We ran PET-OMat-S (machine-learned potential) on BaSrGa4Te8 [C2] and found that its lowest zone-center optical phonon frequency (negative if imaginary) is 30.18 cm⁻¹.
When LuBiAl2O6 [Fm-3m] is calculated with DFT (PBEsol), the lowest zone-center optical phonon frequency (negative if imaginary) is -294.8 cm⁻¹ and the one-third of the trace of the high-frequency dielectric tensor is 6.185.
When BiSbSeTe2 [P2_1/m, #11] (+2.4% equibiaxial strain in (010), other strain components zero) is calculated with PBE+D3(BJ), the lowest zone-center optical phonon frequency (negative if imaginary) is 38.25 cm⁻¹.
When cubic niobium carbide (-2.4% (001) biaxial strain) is calculated with r2SCAN meta-GGA, the lowest zone-center optical phonon frequency (negative if imaginary) is 456.7 cm⁻¹.
When Ge5Si [P2/m] is calculated with SevenNet-l3i5 (machine-learned potential), the lowest zone-center optical phonon frequency (negative if imaginary) is 62.51 cm⁻¹.
When PtPd2Ni5Si8 [Pm, #6] is calculated with PET-OMat-S (machine-learned potential), the lowest zone-center optical phonon frequency (negative if imaginary) is 75.08 cm⁻¹.
When GaAl2P2As [Imm2] is calculated with DFT (PBE), the lowest zone-center optical phonon frequency (negative if imaginary) is 100.3 cm⁻¹.
We ran MACE-MPA-0+D3(BJ) (machine-learned potential) on MgCd2ZnSe4 [P3m1, #156] and found that its lowest zone-center optical phonon frequency (negative if imaginary) is 24.78 cm⁻¹.
We ran DFT (PBE) on a 2D sheet of tin monosulfide (ε_biax = +3% in plane) and found that its lowest zone-center optical phonon frequency (negative if imaginary) is 48.47 cm⁻¹.
We ran SevenNet-0 (machine-learned potential) on Ti2V2WMo [C2/m, #12] and found that its lowest zone-center optical phonon frequency (negative if imaginary) is 59.99 cm⁻¹.
We ran PET-MAD-S 1.6 (machine-learned potential) on Au4C3 [R-3m, #166] (remark: doubtful: it relaxed to a cell whose proportions differ from the given one's by over 8%) and found that its lowest zone-center optical phonon frequency (negative if imaginary) is -219.4 cm⁻¹.
In the lab, GaAl2N3 (alloy, P63mc) shows a refractive index of 2.176 (film, in the basal plane, prism coupling at 632.8 nm). When GaAl2N3 [P3m1, #156] (-1% (11-20) biaxial strain) is calculated with DFT (PBEsol), the lowest zone-center optical phonon frequency (negative if imaginary) is 143.3 cm⁻¹, the one-third of the trace of the high-frequency dielectric tensor is 4.946 and the orientationally averaged refractive index in the long-wavelength limit is 2.224.
We ran DFT (PBE) on Rb2PtS2 [Immm, #71] (uniaxial strain ε = -1.2% along [100]) and found that its lowest zone-center optical phonon frequency (negative if imaginary) is 53.61 cm⁻¹, its one-third of the trace of the high-frequency dielectric tensor is 5.258 and its orientationally averaged refractive index in the long-wavelength limit is 2.293.
We ran PET-MAD-S 1.6 (machine-learned potential) on TiVSi2 [R-3m, #166] and found that its lowest zone-center optical phonon frequency (negative if imaginary) is 231.0 cm⁻¹.
When calcium chloride [Fm-3m, #225] is calculated with DFT (PBEsol), the lowest zone-center optical phonon frequency (negative if imaginary) is 159.4 cm⁻¹.
We ran DFT-LDA on 3R-MoS2 [R3m] and found that its lowest zone-center optical phonon frequency (negative if imaginary) is 292.5 cm⁻¹.